DFT results

Task: estimate the LDA result for ordered Ge0.5Si0.5C [P3m1] (P3m1 order with 38% unlike pairs) (remark: doubtful: it includes the strain energy of another functional's geometry).
Answer: formation energy 0.08 eV/atom

Q: What does PBE give for LaF3 [Pnma] (-0.5% uniaxial strain along [100])?
A: The volume is 14.7 Å³/atom.
As measured, unstrained LaF3 (P-3c1) has a volume of 13.69 Å³/atom (diffraction).

Task: estimate the rev-vdW-DF2 result for Sn4C3Ge [R3m].
Answer: volume 19.0 Å³/atom

Task: estimate the PBE result for TaWTi [P3m1].
Answer: volume 17.6 Å³/atom